Calculated properties

* YAuCl<sub>6</sub> [C2]: r2SCAN meta-GGA calculated least direct gap 1.44 eV
* K<sub>4</sub>MgCr<sub>2</sub>F<sub>11</sub> [C2/c]: HSE06 hybrid DFT calculated least direct gap 3.33 eV, density 2.99 g/cm³
* scheelite-type CaWO<sub>4</sub>: HSE06 hybrid DFT calculated least direct gap 5.83 eV, density 6.05 g/cm³, energy above competing phases -115 meV/atom [experiment: density = 6.06 g/cm³ (phosphor)]
* beta-Cu2HgI4 [I-42m]: r2SCAN+rVV10 calculated least direct gap 0.87 eV [experiment: Cu2HgI4 (I-42m): band gap = 1.96 eV (film, optical measurement)]
* PbV<sub>2</sub>O<sub>6</sub> [C2/m]: r2SCAN+rVV10 calculated least direct gap 2.38 eV [experiment: PbV2O6 (Pnma): band gap = 2.6 eV]
* FeAu<sub>3</sub>F<sub>6</sub> [P-31m]: r2SCAN+U calculated least direct gap 0.74 eV
* MgBe<sub>2</sub>H<sub>6</sub> [C222]: HSE06 hybrid DFT calculated least direct gap 5.88 eV, density 0.90 g/cm³
* AgCrS2 [R-3m]: r2SCAN meta-GGA calculated least direct gap 1.52 eV
* Sr<sub>3</sub>Cu<sub>2</sub>Zn<sub>2</sub>P<sub>4</sub> [P-3m1]: HSE06 hybrid DFT calculated least direct gap 0.96 eV
* tetragonal KN<sub>3</sub> [I4/mcm]: r2SCAN+rVV10 calculated least direct gap 4.67 eV
* I-Cu<sub>2</sub>MoS<sub>4</sub> [I-42m]: HSE06 hybrid DFT calculated least direct gap 2.25 eV
* LiYZrO<sub>4</sub> [P2/c]: HSE06 hybrid DFT calculated least direct gap 6.26 eV
* SrAcMnFeO<sub>6</sub> [F-43m]: r2SCAN meta-GGA calculated least direct gap 1.48 eV
* ScPdAs [F-43m]: r2SCAN meta-GGA calculated least direct gap 0.90 eV
* K<sub>2</sub>CaHfSe<sub>4</sub> [P2/c]: r2SCAN+rVV10 calculated least direct gap 2.14 eV
* Ca2NF [I41/amd]: HSE06 hybrid DFT calculated least direct gap 3.19 eV
* NaLaS<sub>2</sub> [P4/mmm]: HSE06 hybrid DFT calculated least direct gap 1.58 eV, density 3.79 g/cm³, energy above competing phases 78 meV/atom
* YP<sub>3</sub>O<sub>9</sub> [C222<sub>1</sub>]: r2SCAN0 calculated least direct gap 8.87 eV, density 3.33 g/cm³, energy above competing phases 11 meV/atom
* Lu<sub>2</sub>SbSe<sub>3</sub>I<sub>3</sub> [Cm]: HSE06 hybrid DFT calculated least direct gap 2.78 eV
* CsKSnI<sub>6</sub> [R3]: HSE06 hybrid DFT calculated least direct gap 1.09 eV
* Mn<sub>2</sub>Ga<sub>2</sub>S<sub>5</sub> [P-3m1]: DFT (PBE) calculated least direct gap 0.41 eV [experiment: smallest direct gap = 1.92 eV (powder, diffuse reflectance)]
* Na<sub>2</sub>Fe<sub>7</sub>F<sub>18</sub> [P1]: r2SCAN+U calculated least direct gap 0.62 eV
* Sr2Nb2O7 [Cmc21]: r2SCAN meta-GGA calculated least direct gap 3.39 eV [experiment: band gap = 3.87 eV (layered perovskite, powder, UV-vis diffuse reflectance spectroscopy)]
* Pb2XeI2F2 [I4/mmm]: HSE06 hybrid DFT calculated least direct gap 3.29 eV
* NaAgO [I4/mmm]: HSE06 hybrid DFT calculated least direct gap 2.61 eV
* LuBO3 [P21]: r2SCANh calculated least direct gap 6.99 eV, density 7.71 g/cm³, energy above competing phases 115 meV/atom [experiment: LuBO3 (phase not stated): density = 6.9 g/cm³]
* HgSc2Se4 [Fd-3m]: HSE06 hybrid DFT calculated least direct gap 0.54 eV
* MnFeO<sub>2</sub>(OH)<sub>2</sub> [P1]: r2SCAN+U+rVV10 calculated least direct gap 1.50 eV
* Li<sub>3</sub>Y<sub>3</sub>Sb<sub>4</sub> [I-43d]: HSE06 hybrid DFT calculated least direct gap 0.76 eV
* Ni<sub>2</sub>Mn<sub>3</sub>O<sub>8</sub> [C2/m]: HSE06 hybrid DFT calculated least direct gap 3.27 eV, density 5.29 g/cm³
* Ca<sub>3</sub>InP<sub>3</sub> [Pnma]: HSEsol calculated least direct gap 1.58 eV, density 3.32 g/cm³, energy above competing phases -9 meV/atom [experiment: density = 3.25 g/cm³ (orthorhombic, X-ray density)]
* Fe<sub>4</sub>O(BO<sub>3</sub>)<sub>3</sub> [P1]: r2SCAN+U calculated least direct gap 0.58 eV